{"compound": "tetragonal ordered Cd0.8Zn0.2Te", "space_group": "I-4", "method": "DD-r2SCANH with spin-orbit coupling", "theoretical band gap [eV]": 1.69, "experiment": "Cd0.8Zn0.2Te (alloy, F-43m): band gap 1.57 eV (300 K, optical transmission cut-on)"}
{"compound": "RhHg4", "space_group": "Im-3m", "system": "(110) surface", "method": "r2SCAN+rVV10", "work function [eV]": 3.90}
{"compound": "TeSe2", "space_group": "C2", "system": "interstitial H", "method": "r2SCAN+rVV10, against HSE06's band edges", "defect's donor level, below the conduction-band bottom [eV]": 0.58, "defect's acceptor level, above the valence-band top [eV]": 0.74, "defect's deepest level, from the nearer band edge [eV]": 0.58, "formation energy of interstitial H⁺ at the valence-band top, from H2 gas [eV]": 0.96}
{"compound": "monoclinic Ca3MoRe4O20", "space_group": "Cc", "method": "r²SCAN", "density [g/cm³]": 5.20, "energy above competing phases [meV/atom]": 29, "cohesive energy [eV/atom]": 5.79}
{"compound": "(12-1)-oriented monoclinic AgAuSe surface", "space_group": "P21/m", "method": "r²SCAN", "surface energy [J/m²]": 0.27}
{"compound": "tetragonal Ta4Si5As3", "space_group": "P4mm", "method": "r²SCAN", "volume [Å³ per atom]": 15.9}
{"compound": "orthorhombic Rb2TiO3 (rubidium metatitanate)", "space_group": "Cmcm", "method": "r²SCAN", "volume [Å³ per atom]": 17.4}
{"compound": "NbReO6", "space_group": "P21", "system": "(001) surface", "method": "HSE06, as a correction to r2SCAN+rVV10", "ionisation energy by HSE06 [eV]": 9.78, "electron affinity by HSE06 at the most stable face [eV]": 6.56}
{"compound": "orthorhombic Rb6Cu3MnTa2Se4S8", "space_group": "Fddd", "method": "r²SCAN", "bulk modulus [GPa]": 20}
{"compound": "Sr3Al2Ge3O12", "space_group": "Ia-3d", "system": "interstitial Mg", "method": "the study of a defect (r2SCAN, against HSE06's band edges)", "defect's formation energy in mid-gap, under the growth that favours it [eV]": 2.93, "interstitial's formation energy in mid-gap, from its element [eV]": -0.38}
{"compound": "monoclinic Si4O7S2", "space_group": "C2/c", "method": "r²SCAN", "net moment [μB per atom]": 0.00}
{"compound": "Ni3Al2Te", "space_group": "R-3m", "method": "r²SCAN", "bulk modulus [GPa]": 138}
{"compound": "tetragonal Cu3AsS4", "space_group": "I-42m", "method": "an optimally tuned hybrid (PBE-based, with a spin-orbit correction)", "theoretical excess of the least direct gap over the band gap, by the optimally tuned hybrid [eV]": 0.05}
{"compound": "BaCd2BeO4", "space_group": "I-42m", "system": "(101) surface", "method": "r²SCAN", "surface energy [J/m²]": 0.81}
{"compound": "orthorhombic Ba6Mg2MnHfMo2O18", "space_group": "Immm", "method": "r²SCAN", "energy of formation [eV per atom]": -2.94}
{"compound": "orthorhombic TlCuZrS3", "space_group": "Cmcm", "method": "r²SCAN", "energy of formation [eV per atom]": -1.18}